{"compound": "Ir3Rh3Pt2Al8", "space_group": "No. 42", "system": "Fmm2 ordering, 71% unlike pairs", "method": "PET-MAD-S 1.6 (machine-learned potential)", "remark": "doubtful: it relaxed to a cell whose proportions differ from the given one's by over 8%", "enthalpy of formation [eV/atom]": -1.08}
{"compound": "La2Ir4GaSn3", "space_group": "P-4m2", "method": "DFT-PBEsol", "remark": "without LO-TO splitting", "highest-frequency Γ mode without LO–TO splitting [1/cm]": 229}
{"compound": "K2BaPtO4", "space_group": "No. 119", "method": "DFT (r2SCAN)", "remark": "doubtful: two programs disagree under PBEsol", "optical reflectivity at a wavelength of 589 nm [%]": 19.86, "real part of the complex refractive index at 589 nm": 1.298, "optical constant k at λ = 589 nm": 1.095}
{"compound": "PdCu4In3", "space_group": "P3m1", "method": "PET-OMat-S (machine-learned potential)", "volume per atom [Å³/atom]": 17.3}
{"compound": "GeBr2", "space_group": "No. 186", "method": "DFT (LDA)", "theoretical smallest valence-to-conduction band gap at the same k-point [eV]": 2.061}
{"compound": "CoAg3Sn4", "space_group": "No. 164", "method": "r²SCAN+rVV10", "enthalpy of formation [eV/atom]": 0.10}
{"compound": "GaAlSe3", "space_group": "No. 36", "system": "+2% uniaxial deformation along [001]", "method": "rev-vdW-DF2", "volume per atom [Å³/atom]": 24.0}
{"compound": "NbMoMgC", "space_group": "No. 164", "method": "PET-OMAD-S (machine-learned potential)", "remark": "without LO-TO splitting", "highest-frequency Γ mode without LO–TO splitting [1/cm]": 700}
{"compound": "ZrMo7", "space_group": "No. 123", "method": "TPSS", "DOS near EF (about ±0.2 eV) [states/eV per atom]": 0.524}
{"compound": "LaAlF6", "space_group": "No. 225", "system": "+1% uniaxial deformation along [110]", "method": "hybrid DFT (HSE06)", "theoretical smallest valence-to-conduction band gap at the same k-point [eV]": 9.257, "elastic strain energy [meV atom⁻¹]": 0.278, "uniaxial stress (tension positive) [GPa]": 0.507}
{"compound": "Mo3Si5Ge", "space_group": "C2", "method": "PET-MAD-S 1.6 (machine-learned potential)", "remark": "without LO-TO splitting", "highest-frequency Γ mode without LO–TO splitting [1/cm]": 402}
{"compound": "Pt2Al3", "space_group": "No. 164", "system": "-1.2% uniaxial deformation along [0001]", "method": "hybrid DFT (HSE06)", "theoretical electronic band gap [eV]": 0.00}
{"compound": "Be4MgTe5", "space_group": "I-4m2", "method": "PET-OMat-S+D3(BJ) (machine-learned potential)", "Voigt–Reuss–Hill shear modulus [GPa]": 29.54, "VRH-averaged elastic modulus E [GPa]": 75.06, "elastic stiffness constant C11 [GPa]": 102.5, "elastic stiffness constant C12 [GPa]": 18.56, "elastic stiffness constant C13 [GPa]": 39.72, "elastic stiffness constant C33 [GPa]": 90.05}
{"compound": "PtNi7", "space_group": "No. 187", "method": "DFT (LDA)", "theoretical electronic band gap [eV]": 0.00}
{"compound": "Ag2TeCl6", "space_group": "No. 148", "system": "R3 ordering, 67% unlike pairs", "method": "DFT (LDA)", "theoretical electronic band gap [eV]": 2.29}
{"compound": "Li2YAsO4", "space_group": "P2/m", "method": "DFT (r2SCAN)", "crystallographic density Dx [g/cm3]": 4.435, "average nearest-neighbour interatomic distance [angstrom]": 2.200, "a [angstrom]": 5.298, "unit-cell edge length b [angstrom]": 3.262, "unit cell dimension c [angstrom]": 5.567, "interaxial angle β in the conventional cell [°]": 109.9}
{"compound": "K2CaBr4", "space_group": "No. 139", "method": "TPSS", "theoretical electronic band gap [eV]": 4.37}
{"compound": "CsTaCl3", "space_group": "No. 194", "method": "DFT-PBEsol", "volume per atom [Å³/atom]": 26.4}
{"compound": "LuIrAl", "space_group": "No. 189", "system": "biaxially strained by -1.2% in the (0001) plane", "method": "DFT (LDA)", "theoretical electronic band gap [eV]": 0.00}
{"compound": "AuAg4Zn4", "space_group": "No. 139", "method": "HISS", "volume per atom [Å³/atom]": 16.2}
{"compound": "Y3AlO6", "space_group": "No. 146", "system": "P = 3 GPa", "method": "DFT (r2SCAN)", "volume per atom [Å³/atom]": 12.3}
{"compound": "SrMg2Hg6", "space_group": "No. 71", "method": "PET-OMAD-S (machine-learned potential)", "remark": "doubtful: it relaxed to a cell whose proportions differ from the given one's by over 8%", "volume per atom [Å³/atom]": 23.6}
{"compound": "Sn2MnSe3S3", "space_group": "No. 8", "system": "ε_biax = +1.5% in the (001) plane, all other strains zero", "method": "rVV10", "total magnetic moment per atom [μB per atom]": 0.33}
{"compound": "Pb2SnS2Te", "space_group": "No. 156", "method": "DFT (r2SCAN)", "volume per atom [Å³/atom]": 28.4}
{"compound": "ZnNbF6", "space_group": "No. 225", "system": "biaxially strained by -1.5% in the (001) plane", "method": "DFT (r2SCAN)", "elastic strain energy [meV atom⁻¹]": 5.936, "half-trace of the in-plane stress tensor (compression negative) [GPa]": -3.793}
{"compound": "Ga3AlN3P", "space_group": "R3m", "system": "-1% biaxial strain in the (0001) plane", "method": "SevenNet-l3i5+D3(BJ) (machine-learned potential)", "elastic strain energy [meV atom⁻¹]": 2.096, "half-trace of the in-plane stress tensor (compression negative) [GPa]": -2.667}
{"compound": "Mn3FePt4", "space_group": "No. 123", "method": "DFT (LDA)", "remark": "not the ground state; doubtful: the cell isn't fully relaxed", "total magnetic moment per atom [μB per atom]": 1.11}
{"compound": "CaRhO6Br", "space_group": "No. 149", "method": "DFT-PBEsol", "bulk modulus K [GPa]": 106}
{"compound": "Mg2ZnCdO4", "space_group": "P-1", "method": "vdW-DF", "remark": "doubtful: it includes the strain energy of another functional's geometry", "enthalpy of formation [eV/atom]": -2.07}
{"compound": "Pt3Ni4Cu", "space_group": "No. 139", "method": "DFT (r2SCAN)", "remark": "doubtful; without LO-TO splitting", "highest-frequency Γ mode without LO–TO splitting [1/cm]": 245}
{"compound": "CsNa2AsO4", "space_group": "No. 121", "method": "DFT-PBEsol", "volume per atom [Å³/atom]": 16.8}
{"compound": "3R graphite (C)", "system": "+0.75% uniaxial deformation along [11-20]", "method": "vdW-DF2", "volume per atom [Å³/atom]": 9.4, "measured": "unstrained C (R-3m): volume 8.74 Å³/atom (diffraction)"}